DFT results

crystal; space group; lab value; method; remark; V/N [Å3/atom]
intermetallic W6Mo; #2; -; GFN1-xTB (tight binding); -; 17.3
platinum germanide (Pt2Ge3); #62; -; DFT (PBEsol); -; 17.3
thortveitite-type manganese pyrophosphate; #12; volume 11.45 Å³/atom (diffraction); PET-OMat-S (machine-learned potential); not the ground state; 11.9
Bi2Sb2Se3Te3; #12; -; MACE-MPA-0+D3(BJ) (machine-learned potential); -; 30.1
ordered Sc0.5Al0.5N; #12; -; DFT (PBEsol); -; 9.9
ordered Zn0.5Cd0.5Se; #115; -; r2SCAN+D4; -; 24.1
silver tantalum niobium oxide (Ag2TaNbO6); #146; -; DFT (r2SCAN); -; 12.2
cesium magnesium zinc fluoride (Cs2MgZnF6); #225; -; PET-MAD-S 1.6 (machine-learned potential); -; 14.8
1T-titanium diselenide; -; volume 21.80 Å³/atom (diffraction); PBE+D3(BJ); -; 20.5
tetradymite-type Sb2SeTe2; R-3m; volume 30.32 Å³/atom (302 K, diffraction); PET-OMat-S+D3(BJ) (machine-learned potential); -; 30.0
kesterite-type CZTSe; -; Cu2ZnSnSe4 (I-42m): volume 22.93 Å³/atom (diffraction); DFT (PBEsol); -; 22.7
Sc2Li2Te3Se; #160; -; revPBE; -; 33.3
Lu2TaNbO8; P2; -; DFT (PBE); doubtful; 12.6
Ba2TiNbS6; P-3m1; -; DFT-LDA; -; 21.7
arsenic triselenide; #12; volume 23.13 Å³/atom (diffraction); PBE+D3(BJ); -; 22.9
ordered Si0.5Ge0.5; #156; -; DFT-LDA; -; 20.8